Calculated properties

Pt2Mo-type Ni2V (010) (space group Immm) (3.6 Å film) was studied in PBEsol, where its magnetic moment per atom equals 0.62 μB per atom.

Fe3CoPdNi (space group Cm) was studied in r2SCAN, where its magnetic moment per atom equals 1.87 μB per atom.

L12 FeNi3 (space group Pm-3m) was studied in PBE, where its magnetic moment per atom equals 1.21 μB per atom. In the lab, it shows a saturation moment per atom of 1.2 μB (Cu3Au type, ordered, approximate).

Within PW91, Co6Fe2Ni6PdPt (space group I-42m) is found to have a magnetic moment per atom of 1.20 μB per atom.

Within r2SCAN, the (001) surface of NiNbO4 (space group P2/c) (9.9 Å film) is found to have a magnetic moment per atom of 0.17 μB per atom.

The (100) surface of Fe2GeSi (space group P21) (4.6 Å film) was studied in LDA, where its magnetic moment per atom equals 1.01 μB per atom.

Within rev-vdW-DF2, a free-standing 2D crystal of FeH2O2 (space group P-3m1) (1 layer) is found to have a magnetic moment per atom of 0.80 μB per atom.

Within r2SCAN, CoIr2 (001) (space group C2/c) (6.5 Å film) (remark: doubtful) is found to have a magnetic moment per atom of 0.71 μB per atom.

CoCrSi2 (space group P2_1) was studied in PBEsol, where its magnetic moment per atom equals 0.12 μB per atom.

Within PW91, MnAu2Al (space group Fm-3m) is found to have a magnetic moment per atom of 0.99 μB per atom. Measurements on it find a saturation moment per atom of 0.775 μB.

The (110) surface plane of gupeiite (Fe3Si) (7.9 Å film) was studied in PBEsol, where its magnetic moment per atom equals 1.44 μB per atom.

Within WC, Ni (111) (space group Fm-3m) (4.1 Å film) is found to have a magnetic moment per atom of 0.70 μB per atom.

Fe3Y (space group R-3m) was studied in LAK, where its magnetic moment per atom equals 1.57 μB per atom. In the lab, it shows a net moment of 1.33 μB/atom (at 2 K, by SQUID magnetometry, on a polycrystal).

Within PBE, MnNaP (100) (space group P4/nmm) (11.1 Å film) is found to have a magnetic moment per atom of 0.58 μB per atom.

Within PBE, the (001) surface of Fe (space group Fd-3m) (4.4 Å film) is found to have a magnetic moment per atom of 2.75 μB per atom.

L12 Ni3Pt (111) (4.2 Å film) was studied in PBEsol, where its magnetic moment per atom equals 0.65 μB per atom.

Within PBEsol, AlCeSi (space group I4_1md) is found to have a magnetic moment per atom of 0.29 μB per atom.

Within PBEsol, MgDy (space group Pm-3m) is found to have a magnetic moment per atom of 2.42 μB per atom.

Within PBEsol, CoMoSi4 (space group Cmmm) is found to have a magnetic moment per atom of 0.08 μB per atom.

The (0001) surface of D019 Fe3Ga (space group P63/mmc) (8.2 Å film) was studied in PW91, where its magnetic moment per atom equals 1.73 μB per atom.

CoMo3Ta3W2 (space group R3) was studied in BLYP, where its magnetic moment per atom equals 0.17 μB per atom.

A free-standing 2D crystal of molysite (Cl3Fe) (space group R-3) (2 layers) was studied in r2SCAN+rVV10 (remark: not the ground state), where its magnetic moment per atom equals 1.25 μB per atom.

Within PBEsol, the (110) surface of MnCoPdNi (space group Pmm2) (8.5 Å film) is found to have a magnetic moment per atom of 1.61 μB per atom.

AsFeLi (100) (space group P4/nmm) (7.6 Å film) was studied in PBE, where its magnetic moment per atom equals 0.52 μB per atom.